{"compound": "ZrCdCSe", "space_group": "P3m1", "system": "(11-20)-oriented surface, thickness t = 8.0 Å", "method": "PW91", "calculated band gap [eV]": 0.85}
{"compound": "TaNbC2", "space_group": "P4/mmm", "system": "(110) surface, 6.6 Å film", "method": "r²SCAN", "calculated band gap [eV]": 0.00}
{"compound": "cadmoselite (cadmium(II) selenide)", "system": "(11-20)-oriented surface, thickness t = 4.3 Å", "method": "PBE0@PBE", "calculated band gap [eV]": 3.69, "observed": "bulk CdSe (α, P63mc): band gap = 1.74 eV (298 K)"}
{"compound": "Al3Pt2", "space_group": "P-3m1", "system": "(10-10)-oriented surface, thickness t = 3.6 Å", "method": "PBE", "calculated band gap [eV]": 0.00}
{"compound": "Ru2Pt", "space_group": "Immm", "system": "(001) surface, 12.2 Å film", "method": "PBE", "calculated band gap [eV]": 0.00}
{"compound": "Pt2Ti2GeSi", "space_group": "R3m", "system": "(11-20)-oriented surface, thickness t = 8.3 Å", "method": "PBEsol", "remark": "doubtful: the gap is so narrow that the bands may be crossed or inverted", "calculated band gap [eV]": 0.09}
{"compound": "CuPt-ordered In2PAs", "space_group": "R3m", "system": "(11-20) surface, 8.4 Å film", "method": "HSE06", "calculated band gap [eV]": 1.73}
{"compound": "NaCl-type calcium monotelluride", "method": "HSE06", "calculated band gap [eV]": 2.28, "observed": "optical gap = 4.1 eV"}
{"compound": "GaInO3", "space_group": "R-3", "system": "(0001)-oriented surface, thickness t = 4.7 Å", "method": "HSE06@PBE", "calculated band gap [eV]": 2.90, "observed": "bulk GaInO3 (β-Ga2O3 type, C2/m): band gap = 3.3 eV (approximate)"}
{"compound": "bct elemental tin", "space_group": "I4/mmm", "system": "(100)-oriented surface, thickness t = 11.9 Å", "method": "PBEsol", "calculated band gap [eV]": 0.00, "observed": "bulk Sn (α (gray tin), Fd-3m): band gap = 0.0 eV (zero-gap)"}
{"compound": "O3I", "space_group": "P-1", "system": "2D slab, 1 layer thick", "method": "PBE+D3(BJ)", "calculated band gap [eV]": 1.94}
{"compound": "HfTiGe2O8", "space_group": "Immm", "method": "HSE06", "calculated band gap [eV]": 3.02}
{"compound": "Ga3PAsSb", "space_group": "Imm2", "system": "(100)-oriented surface, thickness t = 4.0 Å", "method": "PBE", "calculated band gap [eV]": 0.89}
{"compound": "orthorhombic molybdenum hemicarbide", "system": "(001)-oriented surface, thickness t = 7.8 Å", "method": "PBEsol", "calculated band gap [eV]": 0.00, "observed": "bulk Mo2C (Pbcn): band gap = 0 eV (a metal, no gap)"}
{"compound": "Zn4Se3O", "space_group": "P-43m", "method": "AM05", "calculated band gap [eV]": 0.57}
{"compound": "zinc-blende Si0.5Ge0.5", "space_group": "F-43m", "method": "HSE06", "calculated band gap [eV]": 1.13, "observed": "Si0.5Ge0.5 (alloy, amorphous): optical gap = 1.43 eV (film, hydrogenated a-Si,Ge:H, about 50 at.% Ge, magnetron sputtered, Tauc plot)"}